{"formula": "WC-type molybdenum phosphide", "case": "(112̄0) biaxial strain, ε = +2%", "lab value": "unstrained MoP (P-6m2): volume = 14.35 Å³/atom (diffraction)", "xc": "HSE06 hybrid DFT", "volume per atom [Å3/atom]": 14.5}
{"formula": "orthorhombic Ta₅TiGa₂C₂", "sg": "Amm2", "xc": "DFT (PBEsol)", "volume per atom [Å3/atom]": 14.3}